{"compound": "CrTiVTe4", "space_group": "Cm", "method": "HSE", "computed minimum direct band gap [eV]": 0.38}
{"compound": "SrGeO3", "space_group": "R-3", "method": "HSE", "computed minimum direct band gap [eV]": 5.66, "expt.": "SrGeO3 (cubic perovskite, Pm-3m): smallest direct gap 3.5 eV"}
{"compound": "Mg2NbN3", "space_group": "C2/c", "method": "HSE", "computed minimum direct band gap [eV]": 3.02}
{"compound": "MgGaAlTe4", "space_group": "I-4", "method": "HSE", "computed minimum direct band gap [eV]": 2.51, "volumetric mass density [g cm⁻³]": 4.58, "formation energy ΔEcp relative to the most competing phases [meV/atom]": -3}
{"compound": "SnV2O7", "space_group": "Pa-3", "method": "HSE", "computed minimum direct band gap [eV]": 4.41, "volumetric mass density [g cm⁻³]": 3.29, "formation energy ΔEcp relative to the most competing phases [meV/atom]": -36}
{"compound": "double perovskite LiLa2OsO6", "method": "HSE", "computed minimum direct band gap [eV]": 2.40, "computed band gap in the presence of spin-orbit coupling [eV]": 2.28}
{"compound": "CaFeTeO6", "space_group": "P312", "method": "r2SCAN+U", "computed minimum direct band gap [eV]": 0.63}
{"compound": "MgSc2O4", "space_group": "Fd-3m", "method": "HSE", "computed minimum direct band gap [eV]": 5.73}
{"compound": "TlTa3O9", "space_group": "P2_1/m", "method": "HSE", "computed minimum direct band gap [eV]": 3.10, "computed band gap in the presence of spin-orbit coupling [eV]": 3.11}
{"compound": "orthorhombic Cu2ZnSiSe4", "method": "r2SCANh", "computed minimum direct band gap [eV]": 1.62, "computed band gap in the presence of spin-orbit coupling [eV]": 1.59, "volumetric mass density [g cm⁻³]": 5.27, "formation energy ΔEcp relative to the most competing phases [meV/atom]": -13, "expt.": "smallest direct gap 2.35 eV (wurtz-stannite, 300 K), band gap 2.2 eV (wurtz-stannite, indirect, E parallel to c, extrapolated to 0 K), density 5.25 g/cm³ (orthorhombic, calculated from lattice parameters)"}
{"compound": "Ga3SiCN3", "space_group": "Pmn2_1", "method": "HSE", "computed minimum direct band gap [eV]": 3.47, "computed band gap in the presence of spin-orbit coupling [eV]": 3.47}
{"compound": "K4BeAs2", "space_group": "R-3m", "method": "HSE", "computed minimum direct band gap [eV]": 1.54, "computed band gap in the presence of spin-orbit coupling [eV]": 1.46, "volumetric mass density [g cm⁻³]": 2.16, "formation energy ΔEcp relative to the most competing phases [meV/atom]": -54}
{"compound": "Cu2ZnSiTeS3", "space_group": "Pmn2_1", "method": "HSE", "computed minimum direct band gap [eV]": 1.84}
{"compound": "CaGeTe2", "space_group": "P4/mmm", "method": "r2SCAN+rVV10", "computed minimum direct band gap [eV]": 0.74}
{"compound": "Bi2O2Se", "space_group": "I4/mmm", "method": "HSE", "computed minimum direct band gap [eV]": 2.13}
{"compound": "InAsTe3", "space_group": "P2_1/m", "method": "r2SCANh", "computed minimum direct band gap [eV]": 0.56, "volumetric mass density [g cm⁻³]": 6.12, "formation energy ΔEcp relative to the most competing phases [meV/atom]": 51}
{"compound": "Ba3La4O9", "space_group": "R3", "method": "r2SCAN0", "computed minimum direct band gap [eV]": 5.30, "volumetric mass density [g cm⁻³]": 5.89, "formation energy ΔEcp relative to the most competing phases [meV/atom]": 57}
{"compound": "stannite Cu2ZnSiS4", "space_group": "I-42m", "method": "HSE", "computed minimum direct band gap [eV]": 2.53, "volumetric mass density [g cm⁻³]": 3.96, "formation energy ΔEcp relative to the most competing phases [meV/atom]": 8, "expt.": "Cu2ZnSiS4 (orthorhombic wurtz-stannite, Pmn21): density 3.97 g/cm³ (calculated from X-ray cell); Cu2ZnSiS4 (wurtz-stannite, Pmn21): smallest direct gap 3.32 eV (300 K)"}
{"compound": "Ca2V2O7", "space_group": "P-1", "method": "HSE", "computed minimum direct band gap [eV]": 4.58, "expt.": "band gap 2.67 eV (powder, UV-visible absorption edge)"}
{"compound": "Ta2Ni3S8", "space_group": "Pbam", "method": "HSE", "computed minimum direct band gap [eV]": 1.25}
{"compound": "LuAuO2", "space_group": "R-3m", "method": "HSE", "computed minimum direct band gap [eV]": 3.52}
{"compound": "Cr4SiSe8", "space_group": "F-43m", "method": "HSE", "computed minimum direct band gap [eV]": 0.76}
{"compound": "BaZnO2", "space_group": "P3_121", "method": "HSE", "computed minimum direct band gap [eV]": 3.99, "computed band gap in the presence of spin-orbit coupling [eV]": 3.97}
{"compound": "YTa3O9", "space_group": "P2_1/m", "method": "HSE", "computed minimum direct band gap [eV]": 5.12, "volumetric mass density [g cm⁻³]": 8.00, "formation energy ΔEcp relative to the most competing phases [meV/atom]": 2}